Ba2MoWO6 (Fm-3m)
functional: BLYP
magnetization M: 0.14 μ_B/atom

RhPt₂Fe (I4̄m2)
functional: LDA
magnetization M: 0.81 μ_B/atom

SnFe₅ (P3̄m1), -3% biaxial strain in the (0001) plane
functional: v2-sregTM
magnetization M: 1.87 μ_B/atom

CrRuFe2P4 (Pm)
functional: HSE06
magnetization M: 0.52 μ_B/atom

Ni₂NpGe₂ (P4/mmm), +1.5% uniaxial strain along [001]
functional: HSE12
magnetization M: 0.00 μ_B/atom

Fe6Al5Ge (Cmmm)
functional: PBEsol
magnetization M: 0.25 μ_B/atom

Pd₂Ni (C2/m), at 16 GPa
functional: HSE06
magnetization M: 0.58 μ_B/atom

VRhPd6 (P4/mmm)
functional: r²SCAN
magnetization M: 0.00 μ_B/atom

VW₂S₅Te (P3m1)
functional: rVV10
magnetization M: 0.09 μ_B/atom

PbMnSb₂O₈ (Cmmm)
functional: PBEsol+U
magnetization M: 0.32 μ_B/atom

Ni₃Co₅Fe₂ (P3m1), on the lattice of Ru2Co5Ni3
functional: r²SCAN
magnetization M: 1.68 μ_B/atom

BaIrPtO6 (P312), -0.5% biaxial strain in the (0001) plane
functional: LDA
magnetization M: 0.10 μ_B/atom

CoNi4Al5 (P3m1), at 2 GPa
functional: SOGGA
magnetization M: 0.11 μ_B/atom

AuCeBaTe₃ (Cmcm)
functional: TASK
magnetization M: 0.17 μ_B/atom

ZrNbTi2V2Ru2 (P-4m2)
functional: MS-PBEl
magnetization M: 0.00 μ_B/atom

monoclinic NbFeO₄ (P2/c)
functional: LDA+U
magnetization M: 0.83 μ_B/atom

PtNi4 (Immm)
functional: r²SCAN
magnetization M: 0.67 μ_B/atom

Ni₅Co (P6̄2m)
functional: LDA
magnetization M: 0.80 μ_B/atom

ReCsCl₆ (R3̄m), at 2 GPa
functional: PBEsol
magnetization M: 0.25 μ_B/atom

Cu₅Ni₂Ru (C2/m)
functional: AM05
remark: doubtful: the smearing may have much effect on the result
magnetization M: 0.09 μ_B/atom

CuNa₂F₄ (P2₁/c), +2.4% biaxial strain in the (010) plane, other dimensions held
functional: HSE06
magnetization M: 0.14 μ_B/atom

IrFe8 (I4/mmm)
functional: LDA
magnetization M: 0.00 μ_B/atom

W3VS8 (P-6m2), on the lattice of W3VSe8
functional: HSE06
magnetization M: 0.09 μ_B/atom

Sr3HfMn2O9 (P-3m1)
functional: rSCAN
magnetization M: 0.00 μ_B/atom

UCo5Si3 (P4/mmm), +2.25% biaxial strain in the (001) plane
functional: HSE06
magnetization M: 0.92 μ_B/atom

BiCrF6 (R-3)
functional: TASK
magnetization M: 0.38 μ_B/atom

LaFeSe3 (Pnma), spins alternating (010) planes
functional: HSE06
magnetization M: 0.00 μ_B/atom

Ga₂Mn₂Si (P3̄m1), spins alternating (11-20) planes
functional: PBEsol
magnetization M: 0.00 μ_B/atom

Fe5SbAs3 (Imm2), +6.75% shear strain between [001] and [100]
functional: r²SCAN
magnetization M: 1.46 μ_B/atom

infinite-layer NiGdO₂, at 8 GPa
functional: HSEsol
magnetization M: 1.99 μ_B/atom

CrBiS2 (C2/m)
functional: LDA
magnetization M: 0.00 μ_B/atom

InZnEu (Imm2), +1.6% biaxial strain in the (001) plane
functional: HSE06
magnetization M: 2.40 μ_B/atom
observed: unstrained InZnEu (alloy, Imma): saturation moment per atom 2.333 μB (in a saturating field, 5 K, magnetisation)